tetragonal Sr₂LiAuO₄ (P4/mmm, no. 123) / SevenNet-l3i5 (machine-learned potential) (remark: without LO-TO splitting) / maximum zone-center phonon frequency (no LO-TO splitting) 571 cm^-1
orthorhombic Ta₅Al₆ (Cmmm, no. 65) / PET-MAD-S 1.6 (machine-learned potential) (remark: without LO-TO splitting) / maximum zone-center phonon frequency (no LO-TO splitting) 432 cm^-1
tetragonal IrPd₅Si₃ (I4̄m2, no. 119) / vdW-DF-cx / enthalpy of formation -0.55 eV per atom
trigonal Zn₇PbSe₇Te (P3m1, no. 156) / PBEsol / average volume per atom 24.6 Å³/atom
C8H10N2Se6 (P1) / MS1 (remark: doubtful: the gap is so narrow that the bands may be inverted) / average electron effective mass 4.24 m0
ilmenite-type ZnSiO₃ / WC / bulk modulus 209 GPa; vs measured: bulk modulus 216 GPa (powder, static compression to 12 GPa)
Ag4NiIn3 (P2/m) / r2SCAN / density of states within about 0.2 eV of the Fermi energy 0.309 states/eV per atom
monoclinic Fe₂Pd₅Ni₃ (C2/m, no. 12) / MVS / density of states within about 0.2 eV of the Fermi energy 0.890 states/eV per atom / degree of spin polarisation around EF -71.56 % / maximum site-projected spin moment 3.270 μB
trigonal WZrS₂Se₂ (P3m1, no. 156) / LAK / density of states within about 0.2 eV of the Fermi energy 0.290 states/eV per atom
roquesite (CuInS₂), P = 6 GPa / CHGNet 0.3.0+D3(BJ) (machine-learned potential) / average volume per atom 19.6 Å³/atom; vs measured: CuInS2 (I-42d) at ambient pressure: volume 21.04 Å³/atom (diffraction)
tetragonal FeSbO₄ (I4₁md, no. 109) / r2SCAN (remark: doubtful: a missing or small moment may come from starting with too little spin, or none) / onset energy of strong light absorption (abs. coeff. 10/μm) 1.088 eV / reflectance R at λ = 589 nm 11.31 % / real part of the complex refractive index at 589 nm 1.790 / k (589 nm) 0.538 / real part of the complex refractive index at 193 nm 1.653 / k (193 nm) 0.949
triclinic MnTiF₆ (P1̄, no. 2), (010) in-plane biaxial strain of -2% / GW (G0W0 from r2SCAN) (remark: doubtful: the step to a band edge, which was taken from another method's bands, may not hold here) / calculated bandgap energy 4.37 eV